First-principles data

* Mo2 O11 V2 [C2/m]: r2SCAN+U formation energy -1.98 eV/atom
* Bi1 Tl1 [P63/mmc]: r2SCAN+rVV10 density 11.02 g/cm³, energy above competing phases 23 meV/atom, cohesive energy 2.45 eV/atom, states at Fermi level 0.49 per eV per atom
* Ag2 Ba1 La1 O4 [P4/mmm]: r2SCAN least plasma energy over polarisations 0.13 eV, ratio of the second-greatest to the greatest of the three principal plasma energies 1, share of sunlight that a flat surface absorbs 60 %, transmittance of daylight through a film 10 nm thick 91 %, plasmonic quality −ε1/ε2 at 633 nm 0.00, reflectance at 633 nm 7 %
* O1 Re3 W1 [P-3m1]: r2SCAN formation energy -0.54 eV/atom
* Ga1 H1 O2 [R3m]: r2SCAN formation energy -1.70 eV/atom [expt.: Ga1 H1 O2 (Pnma): formation enthalpy = -705.1 kJ/mol (powder, from solubility measurements and heat-capacity entropy)]
* Be2 Rh1 Ti1 [Fm-3m]: r2SCAN density 6.20 g/cm³, cohesive energy 4.93 eV/atom, states at Fermi level 0.346 per eV per atom
* Ag1 Au1 B2 Be4 Cu8 S20 Si4 [I-4], temperature: 300: Boltzmann equation in r2SCAN mean width of the phonons, as a share of their frequency, in r2SCAN at 300 K 3.6 %, share of the lattice thermal conductivity that is tunnelling between modes at 300 K by the Boltzmann equation in r2SCAN 37.02 %
* Bi1 O3 Rb1 [Cmcm]: HSE06 calculated band gap 1.99 eV